{"compound": "Cs₂O", "space_group": "P3̄m1", "method": "HSE06", "calculated min. direct gap [eV]": 2.79, "calculated E_gap with SO coupling [eV]": 2.15, "expt.": "Cs2O (R-3m): smallest direct gap = 2.2 eV (powder, 4.2 K, optical absorption), band gap = 2.0 eV (n-type)"}
{"compound": "Bi₂S₃", "space_group": "R3̄m", "method": "HSE06", "calculated min. direct gap [eV]": 1.28, "calculated E_gap with SO coupling [eV]": 0.61, "calculated smallest direct gap including spin–orbit coupling (SOC) [eV]": 0.61, "expt.": "Bi2S3 (Pnma): smallest direct gap = 1.7 eV (electrodeposited film); Bi2S3 (orthorhombic, Pnma): band gap = 1.3 eV"}
{"compound": "AuLaO", "space_group": "R3̄m", "method": "HSE06", "calculated min. direct gap [eV]": 1.74, "calculated E_gap with SO coupling [eV]": 0.90, "calculated smallest direct gap including spin–orbit coupling (SOC) [eV]": 1.68}
{"compound": "MoBaO₃", "space_group": "Cm", "method": "HSE06", "calculated min. direct gap [eV]": 1.16}
{"compound": "wurtzite CdO", "space_group": "P63mc", "method": "r2SCAN", "calculated min. direct gap [eV]": 0.18, "expt.": "CdO (Fm-3m): smallest direct gap = 2.28 eV (100 K, thermoreflectance)"}
{"compound": "Ni₅P₄O₁₆", "space_group": "P1̄", "method": "r2SCAN+U", "calculated min. direct gap [eV]": 0.40}
{"compound": "Au2Se", "space_group": "P4/nmm", "method": "HSE06", "calculated min. direct gap [eV]": 1.12, "calculated E_gap with SO coupling [eV]": 0.00}
{"compound": "InZnKBr₄", "space_group": "P2₁/m", "method": "r2SCAN+rVV10", "calculated min. direct gap [eV]": 3.72}